Simulation summary

formula & space group & system & experimental value & functional & atomic volume [Å³/atom] \\
\hline
ordered Sn0.2Si0.8C & I-4m2 & - & - & PET-OMAD-S (machine-learned potential) & 11.3 \\
InGaB3As5 & Cm & - & - & r²SCAN+D3(BJ)-ATM & 17.6 \\
BaVN3 & Cmcm & at 16 GPa & - & BLYP & 14.5 \\
wurtzite CdO & - & +2% uniaxial strain along [1-100] & unstrained CdO (Fm-3m): volume = 12.94 Å³/atom (diffraction) & vdW-DF & 17.8 \\
NbCoGa2 & P4/mmm & -3% uniaxial strain along [100] & - & MACE-MPA-0 (machine-learned potential) & 14.2 \\
HfTa2 & P6/mmm & - & - & HSE06 & 20.0 \\
Ba2AlInO5 & Fmm2 & - & Ba2AlInO5 (P63/mmc): volume = 15.78 Å³/atom (diffraction) & r2SCAN & 15.5 \\
AgSn2 & Fm-3m & +0.8% biaxial strain in the (111) plane & - & PBEsol & 24.9 \\
MgPd5As & P4/mmm & - & - & r2SCAN & 15.7 \\
Pb6S5Se & C2/m & - & - & HSE06 & 27.0 \\
Li2HgBr4 & I-42m & at 0.5 GPa & - & PET-MAD-S 1.6 (machine-learned potential) & 28.1 \\
CaSe2 & Cmcm & - & - & r2SCAN & 26.7 \\
InGa3As2Sb2 & Amm2 & at 8 GPa & - & r2SCAN & 24.4 \\
SrZnO2 & Cmcm & - & SrZnO2 (Pnma): volume = 13.90 Å³/atom (diffraction) & vdW-DF3-opt1 & 13.6 \\
BaTa2O6 & P-31m & - & - & SevenNet-l3i5 (machine-learned potential) & 16.1 \\
HfAuNiCu & Pmmm & - & - & PBEsol & 14.9 \\
LuTi2Al2Ga2 & Imm2 & - & - & HSE06 & 17.6 \\
HfZr2N2 & Immm & - & - & HISS+SOC & 14.2 \\
VNbWC3 & I4mm & - & - & PBEsol & 10.1 \\
Pt4AuCuSn2 & Amm2 & - & - & r²SCAN+rVV10 & 16.2 \\
TiWS2Te2 & P-6m2 & - & - & LDA & 20.4 \\
SrAl2H2 & P-3m1 & - & volume = 16.75 Å³/atom (diffraction) & PET-OMat-S (machine-learned potential) & 16.7 \\
SnSSe & I41md & +0.5% uniaxial strain along [110] & - & BLYP & 28.5 \\
LaGaCO & R-3m & - & - & r2SCAN & 15.7 \\
HfZrPt4Ni2 & I4/mmm & - & - & PET-OMat-S (machine-learned potential) & 15.4 \\
Sn2SiGe3 & Imm2 & - & - & SevenNet-l3i5 (machine-learned potential) & 26.7 \\
Mg2SiO4 & P-3m1 & - & Mg2SiO4 (Pnma): volume = 10.37 Å³/atom (diffraction) & PET-OMAD-S (machine-learned potential) & 10.5 \\
Nb2Se5 & C2/m & - & - & r2SCAN & 34.4 \\
Sb2Se2BrCl & Pm & - & - & PET-OMat-S+D3(BJ) (machine-learned potential) & 28.9 \\
NaS & C2/m & - & NaS (R-3m): volume = 26.23 Å³/atom (diffraction) & PBEsol & 20.9 \\
MgLu2SiO6 & I4/m & - & - & PBEsol & 9.9 \\
Mg2GeO4 & Fd-3m & +3.6% uniaxial strain along [001] & unstrained Mg2GeO4 (Fd-3m): volume = 10.01 Å³/atom (diffraction) & PBEsol & 10.2 \\